Computed values

Crystal	Space group	measured	Method	net magnetic moment μ [μ_B/atom]
monoclinic cesium hexachlorotantalate	C2/c	-	r2SCAN	0.00
rhombohedral Cs<sub>5</sub>CuBi<sub>2</sub>	R-3m	-	r2SCAN	0.00
epsilon-ferric oxide	-	Fe2O3 (Pna21): saturation moment per atom = 0.09378 μB (nanostructure, 5 K, SQUID magnetometry)	r²SCAN+U	0.00
tetragonal LaAsTe	I4/mmm	-	PBE	0.00
hexagonal Th<sub>2</sub>RuHgPb<sub>2</sub>	P6<sub>3</sub>mc	-	r2SCAN	0.00
La9Ni2Te8	R-3m	-	r2SCAN	0.00
Sr2AsI	R-3m	-	r2SCAN	0.00
RbMnBr3	P63/mmc	-	r²SCAN+U+rVV10	0.00